Calculated properties

HSEsol run on trigonal Tl₂Al₂SSe₃ (space group P3m1) finished: mean atomic volume = 22.3 Å3/atom
vdW-DF-cx run on monoclinic CrLi₂OCl₅ (space group Cm) finished: net magnetic moment μ = 0.11 μB/atom
hybrid DFT (HSE06) run on rhombohedral AlHf₂C (space group R3̄m) finished: DOS near EF (about ±0.2 eV) = 0.227 states/eV per atom, average Fermi velocity = 6.539 10⁵ m/s, modulus of rigidity (Hill average) = 102.4 GPa, polycrystalline Young's modulus (Hill) = 246.8 GPa, elastic stiffness constant C11 = 312.7 GPa, elastic stiffness constant C12 = 60.51 GPa
DFT (r2SCAN) run on InGa4P3Sb2 (space group R3m), -1.5% biaxial strain in the (0001) plane (remark: without LO-TO splitting) finished: highest Γ-point phonon frequency = 365 1/cm
BLYP run on HfNbAg (space group P4/nmm) finished: mean atomic volume = 19.9 Å3/atom
mBEEF run on tetragonal ZnHgMg₂Se₄ (space group I4̄2m) finished: formation energy per atom = -0.94 eV per atom
HSE06+D3(BJ) run on triclinic SnAl₂Si₃O₁₁ (space group P1) finished: formation energy per atom = -2.68 eV per atom
DFT (r2SCAN) run on KAuTe2 (space group P4/mbm), on the lattice of KAuSe2 finished: calculated bandgap = 0.35 eV
DFT (PBEsol) run on InAl3P2As2 (space group R3m), at 4 GPa finished: minimum optical phonon frequency ω_min at the Γ point (imaginary modes negative) = 45.51 1/cm, one-third of the trace of the high-frequency dielectric tensor = 9.321, static refractive index n(0) averaged over directions = 3.053, optical anisotropy Δn (ne − no) = 0.028
vdW-DF2 run on tetragonal GaRu₂P (space group P4/mmm) finished: formation energy per atom = -0.07 eV per atom
HISS run on orthorhombic PdMgSrGe₂ (space group F222) finished: DOS near EF (about ±0.4 eV) = 0.287 states/eV per atom
DFT (PBEsol) run on orthorhombic ScGe₂NbO₆ (space group Amm2) finished: calculated bandgap = 2.78 eV
GFN1-xTB (tight binding) run on monoclinic Si₂GeSn (space group Cm), ε_[010] = -1.5%, uniaxial finished: minimum optical phonon frequency ω_min at the Γ point (imaginary modes negative) = -27.03 1/cm
GAM run on cubic TlPN₂ (space group Fd3̄m) finished: electron effective mass m* = 0.26 m_e
vdW-DF2 run on MgLa3Y2 (space group P4/mmm) finished: formation energy per atom = -0.01 eV per atom
HISS run on orthorhombic MnFe₃B₂ (space group Fmm2) finished: net magnetic moment μ = 2.00 μB/atom
r2SCAN+D3(BJ)-ATM run on GeCu2O4 (space group Fddd), -1% biaxial strain in the (110) plane finished: highest spin magnetic moment among all atomic sites = 0.687 μB; vs experiment: GeCu2O4 (I41/amd): ordered moment 0.89 μB (for Cu, roughly, at 2 K, by neutron diffraction, on a powder)
DFT (PBEsol) run on Cs2ScGaTe4 (space group C2) (remark: without LO-TO splitting) finished: highest Γ-point phonon frequency = 273 1/cm
SCAN+rVV10 run on tetragonal AlTa₄Ge (space group I422) finished: calculated bandgap = 0.00 eV
DFT (PBEsol) run on orthorhombic Al₄CuPtY₂ (space group Amm2) finished: K0 = 102 GPa
DFT (PBEsol) run on trigonal Al₅Ga (space group P3̄m1) finished: lattice parameter a = 2.863 Å, lattice constant c = 13.81 Å, mass per unit volume = 3.467 g cm⁻³, mean nearest-neighbor separation = 2.830 Å
DFT (r2SCAN) run on tetragonal AuCuLaGe₂ (space group I4̄m2) finished: e-ph resistivity at room temperature (I ∥ ab) = 26.49 μΩ·cm, phonon resistivity ρph parallel to c at room temperature = 27.22 μΩ·cm, electron-phonon coupling strength λ = 0.523, electron MFP at room temperature = 7.901 nm
PET-MAD-S 1.6 (machine-learned potential) run on cubic Sc₃Sb (space group Pm3̄n) finished: formation energy per atom = -0.51 eV per atom
DFT (PBEsol) run on monoclinic Sn₅S₃Te₂ (space group C2/m) finished: mean atomic volume = 26.4 Å3/atom
DFT (PBEsol) run on trigonal ScAcSO₆ (space group P312) finished: hole conductivity effective mass (directional harmonic mean) = 1.209 m_e, modulus of rigidity (Hill average) = 56.97 GPa, polycrystalline Young's modulus (Hill) = 151.3 GPa, elastic stiffness constant C11 = 260.9 GPa, elastic stiffness constant C12 = 138.0 GPa
DFT (r2SCAN) run on CsSbI6 (space group R-3m) finished: mass per unit volume = 4.641 g cm⁻³, mean nearest-neighbor separation = 3.029 Å, lattice parameter a = 11.46 Å, lattice constant c = 9.587 Å, average distance from the I site to its first coordination shell = 2.905 Å
TM run on tetragonal NiLaSc₂ (space group P4mm) finished: DOS near EF (about ±0.2 eV) = 1.499 states/eV per atom, average Fermi velocity = 2.095 10⁵ m/s
HSE12s+SOC run on YSc5N6 (space group P-3m1) finished: mean atomic volume = 11.8 Å3/atom
WC run on rhombohedral MnCaF₆ (space group R3̄), (0001) in-plane biaxial strain of +0.5% finished: highest spin magnetic moment among all atomic sites = 2.651 μB
DFT (PBEsol) run on monoclinic Sr₄S₂BrCl₃ (space group Cm) finished: mean atomic volume = 30.1 Å3/atom
hybrid DFT (HSE06) run on rhombohedral Ba₄N₂HCl (space group R3̄m) finished: Debye temperature (elastic) = 225.7 K
WC run on FeCN2 (space group R-3m), on the lattice of MnCN2 finished: DOS near EF (about ±0.4 eV) = 0.628 states/eV per atom, highest spin magnetic moment among all atomic sites = 3.515 μB